Computed values

compound; symmetry; case; theory; result; experimental value
HgZnSe2; Cm; -; HSE; calculated band-gap energy 0.85 eV; -
trigonal Li₆NCl₃(11-20) surface; P-3m1; slab thickness = 7.2 Å; PET-OMat-S (machine-learned potential); specific surface energy 0.38 J/m²; -
GdAlO₃ perovskite; Pnma; -; r²SCAN; "calculated largest gap near E_F 4.793 eV; calculated highest occupied to lowest unoccupied eigenvalue gap 4.793 eV"; optical gap = 7.08 eV (host exciton energy)
monoclinic Ga₅NPAs₃(0 1 0) surface; Cm; slab thickness = 3.8 Å; r²SCAN; ionization potential 5.76 eV; -
Y2Pd5Cu5; Pmmm; Ni substituting for Pd (next to 4 Cu, 5 Pd and 3 Y), 1 in 10; GGA-PBEsol; density of states within about 0.4 eV of the Fermi energy 0.362 states/eV per atom; -
monoclinic IrBi₂; C2/m; -; GGA-PBEsol; density of states within about 0.2 eV of the Fermi energy 0.505 states/eV per atom; -
tetragonal Sc₂Pt₁₁AuIn₂; I4/mmm; -; r²SCAN; "volumetric mass density 17.10 g/cm³; nearest-neighbor distance averaged over all atoms 2.822 angstrom; unit cell dimension a 5.695 angstrom; unit-cell parameter c 15.95 angstrom; mean nearest-neighbour (NN) distance of platinum for a coordination number of 12 2.838 angstrom; mean nearest-neighbour (NN) distance of gold for a coordination number of 12 2.832 angstrom"; -
trigonal Hf₂CoCu₃Al₂; P3m1; neutral V_Al (next to 3 Co and 3 Cu), calculated in a cell of 32 atoms; GGA-PBEsol; density of states within about 0.4 eV of the Fermi energy 0.570 states/eV per atom; -
orthorhombic AgSn₅; Fmmm; Cu_Ag, substitution level 1/4; GGA-PBEsol; density of states within about 0.4 eV of the Fermi energy 0.439 states/eV per atom; -
Mg2LaZn2; -; (100) film, about 9 Å thick (on the ordered crystal's own axes); LDA; density of states within about 0.2 eV of the Fermi energy 0.839 states/eV per atom; -
MgZn2SeTe2; P3m1; I substituting for Te (next to 3 Mg and 1 Zn), 1 in 18; HSE; "calculated largest gap near E_F 1.486 eV; calculated highest occupied to lowest unoccupied eigenvalue gap 0.000 eV"; -
orthorhombic Y₂NiGe₆(0 1 0) surface; Amm2; slab thickness = 5.9 Å; r2SCAN+SOC; density of states within about 0.2 eV of the Fermi energy 0.503 states/eV per atom; -